[PBE0@PBE] cubic AlLaO3 [Pm-3m], +2% uniaxial strain along [110]: calculated E_gap = 5.62 eV [measured: unstrained AlLaO3 (perovskite, R-3c): band gap = 5.6 eV]
[DFT (PBEsol)] monoclinic Sn₂Si₂CGe₃ [Pm]: calculated E_gap = 0.00 eV
[HSE06@PBE] orthorhombic InBiS₂Te [Imm2], at 4 gigapascals: calculated E_gap = 0.94 eV
[GW (G0W0@PBE)] rutile-type zinc(II) fluoride, under uniaxial strain of +3% in the [001] direction, other dimensions fixed: calculated E_gap = 6.65 eV [measured: unstrained ZnF2 (P42/mnm): band gap = 7.0 eV]
[WC] antiperovskite Sc3AlC [Pm-3m], on the lattice of Sc3GaC: calculated E_gap = 0.00 eV
[HSE06@PBE] tetragonal hafnium(IV) selenide (HfSe₂) [P4₂/nmc]: calculated E_gap = 0.97 eV [measured: HfSe2 (CdI2-type layered hexagonal, P-3m1): band gap = 1.22 eV (single crystal, 300 K, optical absorption)]
[DFT (PBE)] trigonal EuSiN₂ [P3m1]: calculated E_gap = 0.00 eV
[DFT (PBE)] tetragonal HfZrMg₂O₆ [P4/mmm]: calculated E_gap = 0.71 eV
[PBE+D3(BJ)] orthorhombic Al₃InB₄N₈ [Pmm2]: calculated E_gap = 0.42 eV
[HSE06@PBE] tetragonal ordered Mo₀.₅W₀.₅O₃ [P4mm], under biaxial strain of +2.4% in the (110) plane, other dimensions fixed (remark: doubtful: the cells may differ in a second way, such as a distortion that only some of them made, so their differences needn't come from the stated change): calculated E_gap = 1.36 eV
[HSEsol] gamma-gallium monoselenide [R3m], +1% equibiaxial strain in (0001) (remark: doubtful: the step to a band edge, which was taken from another method's bands, may not hold here): calculated E_gap = 1.16 eV [measured: unstrained GaSe (R3m): band gap = 2.01 eV (295 K, photoluminescence peak)]
[GW (G0W0@PBE)] wurtzite gallium monophosphide: calculated E_gap = 1.90 eV [measured: GaP (wurtzite, P63mc): band gap = 2.13 eV (nanostructure, 4 K)]
[vdW-DF-cx] corundum-type Ti2O3 [R-3c]: calculated E_gap = 0.00 eV [measured: band gap = 0.2 eV (corundum, 298 K)]
[DFT (PBEsol)] cubic CsPbBr3 [Pm-3m]: calculated E_gap = 1.38 eV
[optB88-vdW] rhombohedral cadmium dichloride (CdCl₂) [R-3m], sheared by +3% between the [1-100] and [0001] axes: calculated E_gap = 3.16 eV [measured: unstrained CdCl2 (R-3m): band gap = 6.4 eV (single crystal, near-normal-incidence reflectance)]
[DFT (PBEsol)] VCuBr2F [P2/m], at 2.5 GPa: calculated E_gap = 0.00 eV
[r2SCAN+D3(BJ)] trigonal TiHf₄S₂Se₈ [P3m1]: calculated E_gap = 0.24 eV
[DFT (PBE)] Ca2ZrPbO6 [Fm-3m]: calculated E_gap = 3.03 eV
[optB88-vdW] AuCuSn2 [P3m1]: calculated E_gap = 0.00 eV
[PBE0@PBE] PtPdSe4 [P21/c]: calculated E_gap = 1.38 eV
[DFT (PBE)] SnCdSSe [R3m] (remark: doubtful: the gap is so narrow that the bands may be crossed or inverted): calculated E_gap = 0.12 eV
[DFT (r2SCAN)] rhombohedral Zr₅CAs₄ [R-3m], at 6 gigapascals: calculated E_gap = 0.00 eV
[DFT (PBE)] tetragonal ZnPdMn₂ [P4/mmm], +0.5% equibiaxial strain in (001): calculated E_gap = 0.00 eV
[GW (G0W0@LDA)] hexagonal ordered W₀.₅Mo₀.₅S₂ [P-6m2], under uniaxial strain of +3% in the [11-20] direction: calculated E_gap = 1.27 eV [measured: unstrained W0.5Mo0.5S2 (alloy, P63/mmc): band gap = 1.4 eV (photoluminescence at ambient conditions)]